{"formula": "Ce3CI5", "sg": "P-1", "xc": "r²SCAN+U", "magnetic moment [Bohr magnetons per atom]": 0.00}
{"formula": "PaFeBa2S5", "sg": "Cmc2_1", "xc": "r²SCAN+rVV10", "magnetic moment [Bohr magnetons per atom]": 0.00}
{"formula": "Zn11Ce3", "sg": "Immm", "xc": "r²SCAN", "magnetic moment [Bohr magnetons per atom]": 0.25}
{"formula": "Ni2Ba2KF9", "sg": "R3m", "xc": "r²SCAN+U", "magnetic moment [Bohr magnetons per atom]": 0.00}
{"formula": "CsYMnI6", "sg": "P312", "xc": "r²SCAN+U+rVV10", "magnetic moment [Bohr magnetons per atom]": 0.56}
{"formula": "YCu2O4", "sg": "C2/c", "xc": "r²SCAN", "magnetic moment [Bohr magnetons per atom]": 0.00}
{"formula": "IrNi4Ta", "sg": "F-43m", "xc": "r²SCAN", "magnetic moment [Bohr magnetons per atom]": 0.27}
{"formula": "RhMnAs2", "sg": "P-3m1", "xc": "r²SCAN", "magnetic moment [Bohr magnetons per atom]": 1.05}
{"formula": "TiPbLiF6", "sg": "Cc", "xc": "r²SCAN+U", "magnetic moment [Bohr magnetons per atom]": 0.11}
{"formula": "PaCe4S10", "sg": "I4/m", "xc": "r²SCAN", "magnetic moment [Bohr magnetons per atom]": 0.07}
{"formula": "In2Y5Te2", "sg": "Cmce", "xc": "r²SCAN+rVV10", "magnetic moment [Bohr magnetons per atom]": 0.33}
{"formula": "NaPaNp2O8", "sg": "C2", "xc": "r²SCAN", "magnetic moment [Bohr magnetons per atom]": 0.00}
{"formula": "MnCu2K3Br9", "sg": "P-3m1", "xc": "r²SCAN+U+rVV10", "magnetic moment [Bohr magnetons per atom]": 0.00}
{"formula": "CdGdSbO", "sg": "P4/nmm", "xc": "r²SCAN", "magnetic moment [Bohr magnetons per atom]": 0.00}
{"formula": "IrFeZnO6", "sg": "P-31c", "xc": "r²SCAN+U", "magnetic moment [Bohr magnetons per atom]": 0.00}
{"formula": "C22H20N2O18U2", "sg": "P-1", "xc": "r²SCAN+rVV10", "magnetic moment [Bohr magnetons per atom]": 0.00}
{"formula": "Pt2VAl", "sg": "P4/mmm", "xc": "r²SCAN", "magnetic moment [Bohr magnetons per atom]": 0.00}
{"formula": "ZrMnCsSe3", "sg": "Cmcm", "xc": "r²SCAN+rVV10", "magnetic moment [Bohr magnetons per atom]": 0.67}
{"formula": "RhNi4Cr", "sg": "P-1", "xc": "r²SCAN", "magnetic moment [Bohr magnetons per atom]": 0.00}
{"formula": "BiMnRb", "sg": "P4/nmm", "xc": "r²SCAN+rVV10", "magnetic moment [Bohr magnetons per atom]": 0.00}
{"formula": "GaIr6Cr5", "sg": "Immm", "xc": "r²SCAN", "magnetic moment [Bohr magnetons per atom]": 0.00}
{"formula": "PuPt3", "sg": "Pm-3m", "xc": "r²SCAN", "magnetic moment [Bohr magnetons per atom]": 1.09}
{"formula": "C16H18Cs2N4O12V2", "sg": "P-1", "xc": "r²SCAN+rVV10", "magnetic moment [Bohr magnetons per atom]": 0.00}
{"formula": "L10 PtCo", "xc": "r²SCAN", "magnetic moment [Bohr magnetons per atom]": 1.23, "experimental value": "net moment = 1.2 μB/atom"}
{"formula": "CuCrMg14", "sg": "Amm2", "xc": "r²SCAN", "magnetic moment [Bohr magnetons per atom]": 0.00}
{"formula": "Co5Te4O12Br2", "sg": "C2/c", "xc": "r²SCAN+U+rVV10", "magnetic moment [Bohr magnetons per atom]": 0.00}
{"formula": "GaMn4Se8", "sg": "F-43m", "xc": "r²SCAN", "magnetic moment [Bohr magnetons per atom]": 1.15}
{"formula": "BiInNi6", "sg": "P4/mmm", "xc": "r²SCAN", "magnetic moment [Bohr magnetons per atom]": 0.04}
{"formula": "PuP2ClO8", "sg": "C2/m", "xc": "r²SCAN", "magnetic moment [Bohr magnetons per atom]": 0.25}
{"formula": "PaNaF5", "sg": "C2/c", "xc": "r²SCAN", "magnetic moment [Bohr magnetons per atom]": 0.00}
{"formula": "Co2Sc6Te", "sg": "Immm", "xc": "r²SCAN", "magnetic moment [Bohr magnetons per atom]": 0.00}
{"formula": "CuN4O10", "sg": "P2_1/m", "xc": "r²SCAN+U+rVV10", "magnetic moment [Bohr magnetons per atom]": 0.00}